Computed values

With r2SCAN meta-GGA, we obtain for Ga<sub>6</sub>Pt<sub>4</sub>Sr (P-6m2) an elastic stiffness constant C<sub>11</sub> of 179 GPa, an elastic stiffness constant C<sub>12</sub> of 96.7 GPa, an elastic stiffness constant C<sub>13</sub> of 118 GPa, an elastic stiffness constant C<sub>33</sub> of 166 GPa and an elastic stiffness constant C<sub>44</sub> of 50.0 GPa. With r2SCAN meta-GGA, we obtain for RbVO<sub>8</sub>I<sub>2</sub> (P-1) an elastic stiffness constant C<sub>45</sub> of 1.0 GPa, an elastic stiffness constant C<sub>46</sub> of -0.4 GPa and an elastic stiffness constant C<sub>56</sub> of -4.3 GPa. Calculations on Zr5Cu3 (P4/mmm) with r2SCAN meta-GGA yield an elastic stiffness constant C<sub>11</sub> of 180 GPa, an elastic stiffness constant C<sub>12</sub> of 68.4 GPa, an elastic stiffness constant C<sub>13</sub> of 97.9 GPa, an elastic stiffness constant C<sub>33</sub> of 151 GPa, an elastic stiffness constant C<sub>44</sub> of 58.8 GPa and an elastic stiffness constant C<sub>66</sub> of 34.8 GPa. Calculations on TiP<sub>2</sub>Se<sub>6</sub> (Fdd2) with r2SCAN+rVV10 yield an elastic stiffness constant C<sub>44</sub> of 10.6 GPa, an elastic stiffness constant C<sub>55</sub> of 0.8 GPa and an elastic stiffness constant C<sub>66</sub> of 11.3 GPa. With r2SCAN meta-GGA, we obtain for Y2NiGa (P21/m) an elastic stiffness constant C<sub>11</sub> of 112 GPa, an elastic stiffness constant C<sub>12</sub> of 59.8 GPa, an elastic stiffness constant C<sub>13</sub> of 52.0 GPa, an elastic stiffness constant C<sub>22</sub> of 109 GPa, an elastic stiffness constant C<sub>23</sub> of 69.9 GPa and an elastic stiffness constant C<sub>33</sub> of 74.5 GPa. Calculations on Sn<sub>2</sub>Co<sub>2</sub>YLaC (Cm) with r2SCAN meta-GGA yield an elastic stiffness constant C<sub>44</sub> of 37.2 GPa, an elastic stiffness constant C<sub>55</sub> of 53.7 GPa, an elastic stiffness constant C<sub>66</sub> of 38.1 GPa, an elastic stiffness constant C<sub>15</sub> of -3.7 GPa, an elastic stiffness constant C<sub>25</sub> of 13.2 GPa and an elastic stiffness constant C<sub>35</sub> of 6.2 GPa. Calculations on HfSe (I4<sub>1</sub>md) with r2SCAN meta-GGA yield an elastic stiffness constant C<sub>11</sub> of 233 GPa, an elastic stiffness constant C<sub>12</sub> of 104 GPa, an elastic stiffness constant C<sub>13</sub> of 88.8 GPa, an elastic stiffness constant C<sub>33</sub> of 213 GPa, an elastic stiffness constant C<sub>44</sub> of 79.0 GPa and an elastic stiffness constant C<sub>66</sub> of 134 GPa. Calculations on Zn<sub>3</sub>NbHf<sub>4</sub> (P4/mmm) with r2SCAN meta-GGA (remark: elastically unstable) yield an elastic stiffness constant C<sub>11</sub> of 126 GPa, an elastic stiffness constant C<sub>12</sub> of 143 GPa, an elastic stiffness constant C<sub>13</sub> of 109 GPa, an elastic stiffness constant C<sub>33</sub> of 142 GPa, an elastic stiffness constant C<sub>44</sub> of 81.4 GPa and an elastic stiffness constant C<sub>66</sub> of 73.0 GPa. With r2SCAN meta-GGA, we obtain for Pt<sub>4</sub>YCaSi<sub>4</sub> (P4mm) an elastic stiffness constant C<sub>11</sub> of 220 GPa, an elastic stiffness constant C<sub>12</sub> of 87.3 GPa, an elastic stiffness constant C<sub>13</sub> of 134 GPa, an elastic stiffness constant C<sub>33</sub> of 229 GPa, an elastic stiffness constant C<sub>44</sub> of 62.9 GPa and an elastic stiffness constant C<sub>66</sub> of 6.9 GPa. Calculations on Hf<sub>5</sub>YN<sub>6</sub> (C2/m) with r2SCAN meta-GGA yield an elastic stiffness constant C<sub>44</sub> of 195 GPa, an elastic stiffness constant C<sub>55</sub> of 192 GPa, an elastic stiffness constant C<sub>66</sub> of 165 GPa, an elastic stiffness constant C<sub>15</sub> of -40.8 GPa, an elastic stiffness constant C<sub>25</sub> of 41.0 GPa and an elastic stiffness constant C<sub>35</sub> of 0.7 GPa. With r2SCAN meta-GGA, we obtain for Al<sub>2</sub>Sc<sub>2</sub>Y (P4/mbm) an elastic stiffness constant C<sub>11</sub> of 137 GPa, an elastic stiffness constant C<sub>12</sub> of 35.1 GPa, an elastic stiffness constant C<sub>13</sub> of 38.2 GPa, an elastic stiffness constant C<sub>33</sub> of 79.7 GPa, an elastic stiffness constant C<sub>44</sub> of 58.9 GPa and an elastic stiffness constant C<sub>66</sub> of 52.9 GPa. With r2SCAN meta-GGA, we obtain for Ir<sub>4</sub>TaCa<sub>2</sub>Ge<sub>3</sub> (P-4m2) an elastic stiffness constant C<sub>11</sub> of 192 GPa, an elastic stiffness constant C<sub>12</sub> of 128 GPa, an elastic stiffness constant C<sub>13</sub> of 112 GPa, an elastic stiffness constant C<sub>33</sub> of 234 GPa, an elastic stiffness constant C<sub>44</sub> of 55.1 GPa and an elastic stiffness constant C<sub>66</sub> of 80.4 GPa. With r2SCAN meta-GGA, we obtain for CaPtB<sub>2</sub>O<sub>6</sub> (R-3) an elastic stiffness constant C<sub>15</sub> of -11.2 GPa. With r2SCAN meta-GGA, we obtain for triplite LiCuSO<sub>4</sub>F an elastic stiffness constant C<sub>46</sub> of -9.0 GPa. With r2SCAN meta-GGA, we obtain for alpha-Pt<sub>12</sub>Si<sub>5</sub> an elastic stiffness constant C<sub>11</sub> of 313 GPa, an elastic stiffness constant C<sub>12</sub> of 194 GPa, an elastic stiffness constant C<sub>13</sub> of 158 GPa, an elastic stiffness constant C<sub>33</sub> of 329 GPa, an elastic stiffness constant C<sub>44</sub> of 27.7 GPa and an elastic stiffness constant C<sub>66</sub> of 49.4 GPa. Calculations on Sn<sub>4</sub>As<sub>3</sub>Se (C2/m) with r2SCAN+rVV10 yield an elastic stiffness constant C<sub>11</sub> of 98.7 GPa, an elastic stiffness constant C<sub>12</sub> of 56.5 GPa, an elastic stiffness constant C<sub>13</sub> of 52.1 GPa, an elastic stiffness constant C<sub>22</sub> of 107 GPa, an elastic stiffness constant C<sub>23</sub> of 41.8 GPa and an elastic stiffness constant C<sub>33</sub> of 119 GPa. With r2SCAN+U, we obtain for Mn<sub>3</sub>OF<sub>5</sub> (C2/m) an elastic stiffness constant C<sub>11</sub> of 168 GPa, an elastic stiffness constant C<sub>12</sub> of 48.0 GPa, an elastic stiffness constant C<sub>13</sub> of 105 GPa, an elastic stiffness constant C<sub>22</sub> of 177 GPa, an elastic stiffness constant C<sub>23</sub> of 54.0 GPa and an elastic stiffness constant C<sub>33</sub> of 175 GPa. With r2SCAN meta-GGA, we obtain for Ga<sub>2</sub>ZnCa<sub>3</sub> (P4/mmm) an elastic stiffness constant C<sub>11</sub> of 60.1 GPa, an elastic stiffness constant C<sub>12</sub> of 29.4 GPa, an elastic stiffness constant C<sub>13</sub> of 31.4 GPa, an elastic stiffness constant C<sub>33</sub> of 58.6 GPa, an elastic stiffness constant C<sub>44</sub> of 42.5 GPa and an elastic stiffness constant C<sub>66</sub> of 41.1 GPa. Calculations on AlRh<sub>5</sub>Sc<sub>4</sub> (P4/mmm) with r2SCAN meta-GGA yield an elastic stiffness constant C<sub>11</sub> of 259 GPa, an elastic stiffness constant C<sub>12</sub> of 116 GPa, an elastic stiffness constant C<sub>13</sub> of 104 GPa, an elastic stiffness constant C<sub>33</sub> of 279 GPa, an elastic stiffness constant C<sub>44</sub> of 63.9 GPa and an elastic stiffness constant C<sub>66</sub> of 69.8 GPa. With r2SCAN meta-GGA, we obtain for KMn(CN)3 (P21/c) an elastic stiffness constant C<sub>44</sub> of 9.7 GPa, an elastic stiffness constant C<sub>55</sub> of 6.6 GPa, an elastic stiffness constant C<sub>66</sub> of 22.0 GPa, an elastic stiffness constant C<sub>15</sub> of 0.5 GPa, an elastic stiffness constant C<sub>25</sub> of 1.8 GPa and an elastic stiffness constant C<sub>35</sub> of -3.4 GPa. Calculations on ordered Ti<sub>2</sub>Ge<sub>0.5</sub>Si<sub>0.5</sub> (P4/mcc) with r2SCAN meta-GGA yield an elastic stiffness constant C<sub>11</sub> of 252 GPa, an elastic stiffness constant C<sub>12</sub> of 97.3 GPa, an elastic stiffness constant C<sub>13</sub> of 74.2 GPa, an elastic stiffness constant C<sub>33</sub> of 300 GPa, an elastic stiffness constant C<sub>44</sub> of 127 GPa and an elastic stiffness constant C<sub>66</sub> of 94.4 GPa. With r2SCAN meta-GGA, we obtain for PdMgY (P-62m) an elastic stiffness constant C<sub>11</sub> of 98.1 GPa, an elastic stiffness constant C<sub>12</sub> of 62.2 GPa, an elastic stiffness constant C<sub>13</sub> of 67.5 GPa, an elastic stiffness constant C<sub>33</sub> of 92.4 GPa and an elastic stiffness constant C<sub>44</sub> of 22.2 GPa. Calculations on zinc-blende GaN (F-43m) with r2SCAN meta-GGA yield an elastic stiffness constant C<sub>11</sub> of 284 GPa, an elastic stiffness constant C<sub>12</sub> of 153 GPa and an elastic stiffness constant C<sub>44</sub> of 161 GPa. In experiments on it, the C11 is 285 GPa (4.7 K, picosecond acoustics). In experiments on GaN (F-43m), the C12 is 149 GPa (film, 515 nm, 295 K, surface Brillouin scattering) and the C44 is 157.7 GPa (film, 515 nm, 295 K, surface Brillouin scattering). Calculations on Y2O2(SO4) (C2/c) with r2SCAN meta-GGA yield an elastic stiffness constant C<sub>44</sub> of 82.3 GPa, an elastic stiffness constant C<sub>55</sub> of 45.5 GPa, an elastic stiffness constant C<sub>66</sub> of 42.7 GPa, an elastic stiffness constant C<sub>15</sub> of -11.4 GPa, an elastic stiffness constant C<sub>25</sub> of 12.9 GPa and an elastic stiffness constant C<sub>35</sub> of 4.0 GPa. Calculations on RuCrV<sub>2</sub> (P4/mmm) with r2SCAN meta-GGA yield an elastic stiffness constant C<sub>11</sub> of 350 GPa, an elastic stiffness constant C<sub>12</sub> of 70.0 GPa, an elastic stiffness constant C<sub>13</sub> of 73.8 GPa, an elastic stiffness constant C<sub>33</sub> of 391 GPa, an elastic stiffness constant C<sub>44</sub> of 89.2 GPa and an elastic stiffness constant C<sub>66</sub> of 93.3 GPa. With r2SCAN meta-GGA, we obtain for MgZrNiRh (F-43m) an elastic stiffness constant C<sub>11</sub> of 152 GPa, an elastic stiffness constant C<sub>12</sub> of 140 GPa and an elastic stiffness constant C<sub>44</sub> of 68.1 GPa. With r2SCAN meta-GGA, we obtain for CuScSi (Pnma) an elastic stiffness constant C<sub>11</sub> of 215 GPa, an elastic stiffness constant C<sub>12</sub> of 62.8 GPa, an elastic stiffness constant C<sub>13</sub> of 57.8 GPa, an elastic stiffness constant C<sub>22</sub> of 202 GPa, an elastic stiffness constant C<sub>23</sub> of 121 GPa and an elastic stiffness constant C<sub>33</sub> of 193 GPa. With r2SCAN meta-GGA, we obtain for AuHf<sub>3</sub>C (Cmcm) an elastic stiffness constant C<sub>44</sub> of 90.1 GPa, an elastic stiffness constant C<sub>55</sub> of 97.9 GPa and an elastic stiffness constant C<sub>66</sub> of 86.4 GPa. With r2SCAN meta-GGA, we obtain for PtIrMo (Imm2) an elastic stiffness constant C<sub>44</sub> of 221 GPa, an elastic stiffness constant C<sub>55</sub> of 112 GPa and an elastic stiffness constant C<sub>66</sub> of 212 GPa. Calculations on GaInCuAgTe<sub>4</sub> (I-4) with r2SCAN+rVV10 yield an elastic stiffness constant C<sub>16</sub> of 0.6 GPa. Calculations on Mg2Hf2Ir3 (R-3m) with r2SCAN meta-GGA yield an elastic stiffness constant C<sub>11</sub> of 255 GPa, an elastic stiffness constant C<sub>12</sub> of 110 GPa, an elastic stiffness constant C<sub>13</sub> of 84.4 GPa, an elastic stiffness constant C<sub>33</sub> of 182 GPa, an elastic stiffness constant C<sub>44</sub> of 45.0 GPa and an elastic stiffness constant C<sub>14</sub> of 15.9 GPa. Calculations on Ag<sub>3</sub>Ca<sub>4</sub> (R-3m) with r2SCAN meta-GGA yield an elastic stiffness constant C<sub>11</sub> of 43.0 GPa, an elastic stiffness constant C<sub>12</sub> of 26.9 GPa, an elastic stiffness constant C<sub>13</sub> of 24.6 GPa, an elastic stiffness constant C<sub>33</sub> of 42.2 GPa, an elastic stiffness constant C<sub>44</sub> of 12.9 GPa and an elastic stiffness constant C<sub>14</sub> of 1.3 GPa.